DFT results

We ran SevenNet-0 (machine-learned potential) on the (100) surface of Li2AgF6 (P42/mnm) (7.1 Å film) and found that its surface energy is 0.26 J/m2.
We ran DFT (PBE) on the (100) surface of Ag$_{2}$Sc (I4/mmm, no. 139) (slab thickness = 3.6 Å) and found that its mean distance to the nearest neighbour is 2.821 Å, its distance between the film's outermost nuclei is 1.655 Å and its shortest distance between two atoms is 2.821 Å.
When the (11-20) surface of MgGeN2 (P3m1) (4.8 Å film) is calculated with HSE06@PBE, the theoretical smallest direct gap is 1.964 eV. When MgGeN2 (Pna21) is measured, the band gap is 4.28 eV (film, optical transmittance).
When Pb$_{3}$Se$_{2}$Te (Immm, no. 71) is calculated with PW91, the theoretical band gap is 0.50 eV.
We ran DFT (PBEsol) on a neutral O interstitial in Ba3ZrTi2O9 (P-3m1) (30-atom cell, from the pure elements) and found that its formation energy is 4.24 eV.
When the (11-20) surface of wurtzite BN (slab thickness = 7.7 Å) is calculated with HSE06@PBE, the ionization energy is 7.53 eV.
When Ag$_{Cd}$ in HgCdSTe (R3m, no. 160) (1-in-7 replacement) is calculated with DFT (PBEsol), the lattice constant a is 4.320 Å, the lattice constant c is 21.66 Å, the mean distance from the doped site to its 4 nearest neighbours is 2.630 Å and the change in volume per atom is -1.179 %.
When the (001) surface of Fe$_{2}$MoB$_{4}$ (Immm, no. 71) (slab thickness = 12.5 Å) is calculated with CHGNet 0.3.0 (machine-learned potential), the surface energy is 1.10 J/m2.